r²SCAN+rVV10 gives thorium [Fm-3m] a volume of 31 A^3/atom. In the lab, it shows a volume of 32.86 Å³/atom (diffraction).
r2SCAN predicts that Sc2HfAs2Te [P63/mmc] has a formation energy of -1.4 eV per atom.
r²SCAN+rVV10 predicts that tellurium(IV) oxide [P21/c] has a formation energy of -1.1 eV per atom. In experiments on TeO2 (P41212), the formation enthalpy is -77.3 kcal/mol, or -1.12 eV/atom (298 K).
r²SCAN, of the electrons alone gives Li3BN2 [C2/c] a birefringence Δn of 0.300 and a RI of 1.901.
G₀W₀@r²SCAN gives LaScS3 [Cmcm] (start: r²SCAN) a lowest direct QP gap from one-shot GW starting from r2SCAN of 2.17 eV and a lowest direct bandgap relative to the fundamental bandgap (one-shot GW from r2SCAN) of 0.45 eV.
r2SCAN gives La3N2 [Immm] a density of 6.51 g/cm^3, a formation energy with respect to competing phases of 48 meV per atom and a DOS at E_F of 0.61 per eV per atom.
PBEsol, quasi-harmonic to first order predicts that trigonal barium silicide has an average linear thermal expansion coefficient at 300 K (PBEsol) of 10.7 ×10⁻⁶ K⁻¹, a PBEsol mean coefficient of linear thermal expansion (CLTE) between 300 and 1000 K of 11.5 ×10⁻⁶ K⁻¹, a Grüneisen γ (PBEsol, 300 K) of 1.13 and an isochoric thermal pressure coefficient at 300 K calculated with the PBEsol functional of 1.76 MPa/K. As measured, BaSi2 (Pnma) has a linear thermal expansion coefficient of 8.2 10⁻⁶/K (293 to 923 K).
phonons alone in PBEsol, at 300 K gives CoNiSi4 [P4/mmm] a 300 K mean free path of conduction electrons of 21.9 nm.
HSE06 predicts that ThPN [Cmcm] has a formation energy of -1.4 eV per atom.
HSE06 gives Th2N2ClF [R3m] a total magnetic moment per atom of 0.0 μB/atom.
r²SCAN+rVV10 gives BiTeO3F [P21] a formation energy of -1.5 eV per atom.
r2SCAN gives Rb2WO3(TeO3) [R3m] a volume of 16 A^3/atom.
optB86b-vdW gives LaInS2 [R-3m] a density of 4.65 g/cm^3 and a formation energy with respect to competing phases of 95 meV per atom.
r²SCAN+rVV10 predicts that Ca6PN3 [R3] has a volume of 20 A^3/atom.
r²SCAN+rVV10 predicts that Ca(OH)2 [R-3m] has a total magnetic moment per atom of 0.0 μB/atom.
PBE gives SrAu2Bi2 [P21/m] a smallest unscreened plasma frequency for any polarisation direction of 1.79 eV, a plasma frequency maximized over polarization directions of 4.20 eV, a Fermi velocity (RMS average) of 7.52 10⁵ m/s, a resistivity × mean free path (ρλ) of 32.3 10⁻¹⁶ Ω m², a ρλ along the best axis of 22.2 10⁻¹⁶ Ω m² and a ρ_0λ along the worst transport axis of 98.0 10⁻¹⁶ Ω m².